Calculated properties

We ran r²SCAN on MgHg5Se4Te2 [P3m1] (-1% biaxial strain in the (0001) plane) and found that its V/N is 30.7 Å^3/atom.
We ran PET-OMat-S (machine-learned potential) on ordered Hg0.5Zn0.5PbAs2 [I-4] and found that its E_f is 0.05 eV per atom.
When K2CdZnF6 [Fm-3m] is calculated with HSE06 (remark: without LO-TO splitting), the highest Γ-point phonon frequency is 521 cm-1.
We ran HSE06 on the Mg-Cu-Sn compound MgCu2Sn2 [C2/m] and found that its DOS within ~0.2 eV of EF is 0.259 states/eV per atom.
When hcp Fe (biaxial ε∥ = -1.5%, (11-20) plane) is calculated with HSE06, the theoretical band gap is 0.00 eV. In experiments on unstrained Fe (phase not stated), the band gap is 0 eV (a metal, no gap).
When AgFr2AsCl6 [Fm-3m] (biaxial ε∥ = +1.2%, (001) plane) is calculated with r2SCAN+rVV10, the V/N is 28.6 Å^3/atom.
When ZrGe2O6 [Cm] is calculated with PBEsol, the Hill shear modulus is 87.71 GPa, the E_VRH is 227.9 GPa, the VRH Poisson's ratio is 0.299, the longitudinal wave velocity of the polycrystalline aggregate is 7.389 km s⁻¹ and the aggregate shear-wave velocity VS is 3.957 km s⁻¹.
We ran HSE06+BSE on magnesium tin oxide (Mg6SnO8) [Fm-3m] and found that its n at 589 nm including e–h interaction is 1.817.
We ran LDA on AlGaBP3 [P3m1] (at 4 gigapascals) and found that its V/N is 16.5 Å^3/atom.
When ordered CdS0.4Se0.4Te0.2 [I-4m2] is calculated with LMBJ, the theoretical minimum direct band gap is 1.745 eV.
We ran PET-OMat-S+D3(BJ) (machine-learned potential) on K2HgBr3Cl [Cm] and found that its E_f is -1.48 eV per atom.
We ran r2SCAN+D3(BJ) on ordered KLiSe0.5Te0.5 [P4mm] (+2.4% uniaxial strain parallel to [110]) and found that its ΔE vs. the undeformed cell is 2.067 meV atom⁻¹ and its uniaxial stress (tension positive) is 1.024 GPa.
When the Zr-Ni-Cu compound ZrNi2Cu [I-4m2] is calculated with PBEsol, the lowest q = 0 optical phonon frequency ν_opt (minus sign if imaginary) is 150.8 cm-1, the ρph(300 K) in the ab plane is 6.539 μΩ-cm, the phonon-limited resistivity along the c axis at 300 K is 19.56 μΩ-cm, the electron-phonon mass enhancement parameter λ is 0.139 and the mean free path le of conduction electrons at 300 K is 19.07 nm.
When strontium tin fluoride (SrSnF6) [R-3] is calculated with HSE06, the theoretical minimum direct band gap is 8.095 eV, the Hill shear modulus is 18.87 GPa, the E_VRH is 49.70 GPa, the C11 is 71.08 GPa, the C12 is 22.97 GPa and the C13 is 40.98 GPa.
We ran LDA on Cd4SSe2Te [P4/mmm] (remark: doubtful: it includes the strain energy of another functional's geometry) and found that its E_f is -0.39 eV per atom.
When the Pt-Ag-Cu compound PtAg2Cu [Cmmm] (at the lattice parameters of PtPd2Cu) is calculated with PBEsol, the theoretical band gap is 0.00 eV.
We ran SOGGA11 on Ti3CN2 [Cm] and found that its theoretical band gap is 0.00 eV.
We ran PBE0 on Ba4N2HCl [R-3m] (at the lattice parameters of Sr4N2HCl) and found that its theoretical band gap is 2.08 eV.
When MgZn2O3 [I-4m2] is calculated with PET-OMat-S (machine-learned potential), the V/N is 12.3 Å^3/atom.
We ran PBEsol on the Mn-Co-Pt-Ni compound MnCoPtNi [Pmmm] (+1.5% (001) biaxial strain, out-of-plane dimension fixed) and found that its lowest q = 0 optical phonon frequency ν_opt (minus sign if imaginary) is 148.9 cm-1.
We ran vdW-DF-cx on ordered Ba0.5Sr0.5SO4 [R-3] and found that its V/N is 14.2 Å^3/atom.
We ran LDA on Ga-III [I4/mmm] and found that its V/N is 17.2 Å^3/atom. When Ga (Cmcm) is measured, the volume is 18.68 Å³/atom (257 K, diffraction).
We ran M06-SX on Ga5Al3Sb4As4 [Amm2] (remark: doubtful: it includes the strain energy of another functional's geometry) and found that its mixing enthalpy with respect to Amm2 Ga5Al3Sb8 and Amm2 Ga5Al3As8 is 38.73 meV atom⁻¹.
When ordered MgS0.4Te0.6 [I-4m2] (+5.4% shear deformation between [110] and [001]) is calculated with r²SCAN (remark: without LO-TO splitting), the highest Γ-point phonon frequency is 329 cm-1.
We ran OFR2 on the Nb-Al compound NbAl [P4/nmm] and found that its V/N is 17.0 Å^3/atom.
We ran PBEsol on ordered RbMg0.5Cd0.5F3 [Fm-3m] (biaxial ε∥ = +1.5%, (001) plane) (remark: without LO-TO splitting) and found that its highest Γ-point phonon frequency is 474 cm-1.
When AlLaSn [I4/mmm] is calculated with SevenNet-0 (machine-learned potential), the incompressibility is 64 GPa.
When SnGe4Si [Imm2] is calculated with PBEsol, the V/N is 24.2 Å^3/atom.
We ran PBEsol on NbTa2SiC4 [P3m1] and found that its V/N is 13.0 Å^3/atom.
When cesium barium thallium iodide (CsBa2TlI6) [R3] is calculated with r2SCAN+D4, the V/N is 54.7 Å^3/atom.
When Mg2YAs2 [P-3m1] is calculated with PBEsol, the lowest q = 0 optical phonon frequency ν_opt (minus sign if imaginary) is 126.8 cm-1.
We ran SevenNet-0 (machine-learned potential) on yttrium copper phosphide (YCuP) [P-6m2] and found that its V/N is 17.8 Å^3/atom.